antiperovskite Na3OCl, +1% (001) biaxial strain / MACE-MPA-0+D3(BJ) (machine-learned potential) / V/N: 19 Å³ per atom; vs lab value: unstrained Na3OCl (Pm-3m): volume 18.18 Å³/atom (diffraction)
cubic ZrSn3C4 (P-43m, No. 215), uniaxially strained by +0.5% along [001] / RPBE (remark: doubtful) / directional harmonic mean hole mass ⟨1/m_h*⟩⁻¹: 0.725 m_0
MgMn7O8 (Cm) / DFT (r2SCAN) / net magnetic moment μ: 0.3 μ_B/atom
tetragonal WMoO6 (P4/mmm, No. 123), under 7.5 GPa pressure / DFT (r2SCAN) / V/N: 13 Å³ per atom
monoclinic Ta3VC4 (P21/m, No. 11), -2% (001) biaxial strain / PET-OMAD-S (machine-learned potential) / elastic strain energy: 13.11 meV per atom / mean in-plane stress σ_∥ (positive = tensile): -10.32 GPa
trigonal PbZn5S3Se3 (P3m1, No. 156) / DFT (PBE) / formation energy per atom: -0.7 eV/atom
tetragonal potassium hexafluorobismuthate (P42/mcm, No. 132) / SevenNet-l3i5 (machine-learned potential) / C11: 24.78 GPa / C12: 17.63 GPa / C13: 14.55 GPa / C33: 24.45 GPa / C44: -0.11 GPa
rhombohedral ScInN2 (R-3m, No. 166) / DFT (r2SCAN) / C13: 98.46 GPa / C33: 379.2 GPa / C44: 91.85 GPa
cubic Zn4Te3S (P-43m, No. 215) / PBE+D3(BJ) / directional harmonic mean hole mass ⟨1/m_h*⟩⁻¹: 0.209 m_0
orthorhombic phosphorus (Cmce, No. 64), +1% (010) biaxial strain / PBE+D3(BJ) (remark: without LO-TO splitting) / highest Γ-point phonon frequency: 454 cm^-1; vs lab value: unstrained P (orthorhombic A17 black phosphorus, Cmce): highest zone-centre phonon 467 cm⁻¹ (Raman)
Ti3SnS8, free-standing 2D crystal, in the Zr3SnS8 lattice / DFT (PBE) / mean nearest-neighbour distance: 2.499 Å / vertical distance between the top and bottom atoms: 2.698 Å / mean bond length between the Ti site and its 6 nearest neighbours: 2.491 Å
tetragonal Li2BiNbO6 (P4/m, No. 83) / DFT (PBE) / density of electronic states g(E) within roughly 0.2 eV on either side of the Fermi level: 0.024 states/eV per atom
hexagonal Al2InGaO6 (P-6m2, No. 187) / DFT (PBEsol) / ρ_calc: 5.099 g cm⁻³ / mean nearest-neighbour distance: 1.975 Å / length of lattice vector a: 3.251 Å / lattice constant c: 11.90 Å / mean bond length between the Al site and its 6 nearest neighbours: 2.070 Å
Ba2SrTi3O9 (Cm), -1% biaxial strain in the (001) plane / DFT (r2SCAN) (remark: doubtful) / directional harmonic mean hole mass ⟨1/m_h*⟩⁻¹: 1.189 m_0
tetragonal W4VN5 (I4/m, No. 87), under 3 GPa pressure / DFT (PBEsol) / V/N: 10 Å³ per atom
rhombohedral ZnFeC2O6 (R-3, No. 148) / DFT (PBE) / ρ_calc: 4.059 g cm⁻³ / mean nearest-neighbour distance: 1.466 Å / length of lattice vector a: 4.720 Å / lattice constant c: 15.34 Å / mean bond length between the Zn site and its 6 nearest neighbours: 2.145 Å
TaVN2 (P-6m2), at 12 GPa / DFT (r2SCAN) / density of electronic states g(E) within roughly 0.2 eV on either side of the Fermi level: 0.059 states/eV per atom
tetragonal Ca4SbBiO (I4mm, No. 107) / DFT-LDA / m_e*: 0.18 m_0
monoclinic CuInBr4 (P2/m, No. 10) / HSE03 / theoretical band-gap energy: 1.5 eV
tetragonal TiCd (P4/nmm, No. 129) / SCAN (remark: doubtful: it includes the strain energy of another functional's geometry) / formation energy per atom: -0.1 eV/atom
cubic SrCa3F8 (Pm-3m, No. 221), uniaxially strained by +3% along [111] / HSE06@PBE / theoretical band-gap energy: 9.2 eV
hexagonal Ba3BPO3 (P63/mmc, No. 194) / DFT (PBEsol) / bulk modulus: 49 GPa
In2GaAlO6 (R3), +2.25% uniaxial strain along [0001] / DFT (PBE) / elastic strain energy: 3.833 meV per atom / uniaxial stress (+ tensile, − compressive): 5.125 GPa
orthorhombic La2YTaO7 (Cmmm, No. 65) / DFT (PBEsol) / directional harmonic mean hole mass ⟨1/m_h*⟩⁻¹: 2.076 m_0
tetragonal CdHg4Se5 (I-4m2, No. 119) / DFT (PBE) / ρ_calc: 7.100 g cm⁻³ / mean nearest-neighbour distance: 2.707 Å / length of lattice vector a: 4.432 Å / lattice constant c: 31.19 Å / mean bond length between the Se site and its 4 nearest neighbours: 2.710 Å
Ge2PBr, free-standing 2D crystal, +1% equibiaxial in-plane strain / DFT (r2SCAN) / ionization potential (IP): 5.7 eV
cubic calcium zirconate (Pm-3m, No. 221), under 3 GPa pressure / DFT (r2SCAN) (remark: without LO-TO splitting) / highest Γ-point phonon frequency: 636 cm^-1
orthorhombic Sr2ZrSnO6 (Amm2, No. 38) / MACE-MPA-0 (machine-learned potential) / wavenumber of the lowest-lying optical phonon at the Brillouin zone centre (negative if imaginary): 26.75 cm^-1
monoclinic Ga3Al3Sb3Bi2As (Cm, No. 8), under 6 GPa pressure / DFT-LDA / V/N: 25 Å³ per atom
orthorhombic Eu2Cu2RuP4 (Ibam, No. 72) / PBE+U / formation energy per atom: -0.7 eV/atom
orthorhombic HfMoTiN3 (Imm2, No. 44), +3% (001) biaxial strain / DFT (PBE) / V/N: 11 Å³ per atom
trigonal InGa2P2As (P3m1, No. 156), under 2 GPa pressure / DFT (r2SCAN) / V/N: 22 Å³ per atom